Hf2Rh5In (Pbam, No. 55) was studied in r2SCAN meta-GGA, where its volume per atom equals 15.8 Å3/atom.
Y16TaMo15O48 (P-1, No. 2) was studied in r2SCAN+U, where its volume per atom equals 12.4 Å3/atom.
Zr2FeGe2 (C2/m, No. 12) was studied in r2SCAN meta-GGA, where its volume per atom equals 17.3 Å3/atom.
TbAgTe2 (P-421m, No. 113) was studied in r2SCAN meta-GGA, where its volume per atom equals 30.0 Å3/atom.
Within r2SCAN meta-GGA, MgZn3O4 (Cm, No. 8) is found to have a volume per atom of 11.8 Å3/atom.
Nd3AgSiS7 (P63, No. 173) was studied in HSE06 hybrid DFT, where its volume per atom equals 22.0 Å3/atom.
Within optB86b-vdW, MoSe11F72 (P-3, No. 147) is found to have a volume per atom of 14.0 Å3/atom.
GeS2F12 (Pnnm, No. 58) was studied in r2SCAN+rVV10, where its volume per atom equals 13.9 Å3/atom.
Within r2SCAN meta-GGA, Zr3Al2 (P4/mbm, No. 127) is found to have a volume per atom of 20.5 Å3/atom.
Within r2SCAN meta-GGA, V4W3Al (Pmmm) is found to have a volume per atom of 14.4 Å3/atom.
TaRu3 (Pm-3m, No. 221) was studied in r2SCAN meta-GGA, where its volume per atom equals 14.5 Å3/atom.
Within r2SCAN+rVV10, Te4O9 (R-3, No. 148) is found to have a volume per atom of 14.0 Å3/atom. When it is measured, the volume is 13.97 Å³/atom (diffraction).
B1 magnesium telluride was studied in r2SCAN meta-GGA, where its volume per atom equals 26.3 Å3/atom. In the lab, MgTe (P63mc) shows a volume of 33.00 Å³/atom (diffraction).
Li2La3Al9 (Immm) was studied in r2SCAN meta-GGA, where its volume per atom equals 21.3 Å3/atom.
Na5YO4 (Immm, No. 71) was studied in r2SCAN+rVV10, where its volume per atom equals 14.1 Å3/atom.
Within r2SCAN+rVV10, Bi3SbS6 (Pmc21, No. 26) is found to have a volume per atom of 25.0 Å3/atom.
BaOTe (P4/nmm) (no spin) was studied in r2SCAN meta-GGA, where its volume per atom equals 27.3 Å3/atom.
Fe3Rh (P4/mmm, No. 123) was studied in r2SCAN meta-GGA, where its volume per atom equals 12.6 Å3/atom.
YFeAl4 (P21/m, No. 11) was studied in r2SCAN meta-GGA, where its volume per atom equals 17.4 Å3/atom.
KCaSb (P4/nmm, No. 129) was studied in r2SCAN meta-GGA, where its volume per atom equals 39.0 Å3/atom.
RuZn16Sn15Sb16As16 (P1, No. 1) was studied in r2SCAN+rVV10, where its volume per atom equals 27.6 Å3/atom.
RePt2 (Immm, No. 71) was studied in r2SCAN meta-GGA, where its volume per atom equals 14.8 Å3/atom.
Within r2SCAN+rVV10, Bi2O2Se (bismuth oxyselenide) (I4/mmm, No. 139) is found to have a volume per atom of 18.4 Å3/atom. In experiments on Bi2O2Se (I4/mmm), the volume is 18.49 Å³/atom (diffraction).
AgMg2GaTe4 (I-42m, No. 121) was studied in HSEsol, where its volume per atom equals 31.4 Å3/atom.
Within r2SCAN meta-GGA, LiLa4RhO8 (Cmmm) is found to have a volume per atom of 14.7 Å3/atom.
Within r2SCAN meta-GGA, Nb5C4 (C2/m) is found to have a volume per atom of 12.3 Å3/atom.
Within r2SCAN+rVV10, TlNb6Te8 (P-3) is found to have a volume per atom of 24.5 Å3/atom.
Within r2SCAN+rVV10, MoTeSe (P-3m1, No. 164) is found to have a volume per atom of 23.1 Å3/atom.
Within rev-vdW-DF2, HfGeTe4 (Cmc21, No. 36) is found to have a volume per atom of 29.4 Å3/atom. Experiment gives it a volume of 29.03 Å³/atom (290 K, diffraction).
Within r2SCAN+rVV10, Ca3Sb2O (Cmcm, No. 63) is found to have a volume per atom of 25.0 Å3/atom.
Within r2SCAN meta-GGA, WGe2 (tungsten digermanide) (Pnma, No. 62) is found to have a volume per atom of 15.7 Å3/atom.
Fe4CoAl5 (P4/mmm) (no spin) was studied in r2SCAN meta-GGA, where its volume per atom equals 11.4 Å3/atom.